DFT results

Bi2O3 [P63mc] was studied in r²SCAN, where its bulk modulus −V(∂P/∂V) equals 80.4 GPa. When Bi2O3 (alpha, monoclinic, P21/c) is measured, the bulk modulus is 85.4 GPa (powder, 300 K, high-pressure synchrotron XRD). Within r²SCAN, Mg$_{3}$PN [R$\bar{3}$c] is found to have a formation energy per atom of -0.9 eV per atom. Cr$_{6}$(P$_{3}$O$_{10}$)(P$_{2}$O$_{7}$)$_{2}$ [P2$_{1}$/m] was studied in r²SCAN+U, where its electron DOS mass m$_{de}$ equals 14 m_e, its effective DOS N$_{c}$ (T = 300 K) equals 1.3e+21 per cm³, its energy separation to the next conduction band of the same spin equals 0.00 eV, its DOS effective mass m*$_{DOS}$ (holes) equals 14 m_e, its valence band effective density of states N$_{v}$ at room temperature equals 1.4e+21 per cm³ and its splitting between the top valence band and the next same-spin band equals 0.00 eV. Within r²SCAN, HfNiZn [P$\bar{6}$2m] is found to have a bulk modulus B of 154 GPa. KTlUCl$_{6}$ [P$\bar{3}$1c] was studied in r²SCAN+U shifted to the HSE06 gap, where its optical absorption edge at 1 μm⁻¹ (direct transitions only) equals 3.25 eV, its theoretical onset energy in excess of the band gap E$_{g}$ equals 0.07 eV, its optical absorption edge at 10 μm⁻¹ (direct transitions only) equals 4.53 eV, its direct absorption coefficient at 589 nm equals 0.00 per μm and its η$_{max}$ of an ideal 0.5 μm thick solar cell (direct transitions only) equals 0.7 %. Cs3Ta2AsS11 [P21/c] was studied in r²SCAN+rVV10, where its V$_{zz}$(As) equals -18.9 ×10²¹ V/m², its EFG asymmetry (As) equals 0.48, its modulus of the arsenic nuclear quadrupole coupling e²Qq/h equals 142 MHz and its highest As NQR frequency equals 73.9 MHz. NaRe$_{2}$O$_{2}$Cl$_{6}$ [Immm] was studied in r²SCAN+rVV10, where its reflection dip wavelength λ$_{dip}$ equals 510 nm and its minimum reflectance of the dip equals 22 %. Fe$_{2}$IrSi [P4mm] was studied in r²SCAN, where its absorption cross section per unit volume of a small sphere in water from 400 to 700 nm equals 13 μm²/μm³ and its absorption cross section per unit volume of a small sphere in water from 700 to 1350 nm equals 3.6 μm²/μm³.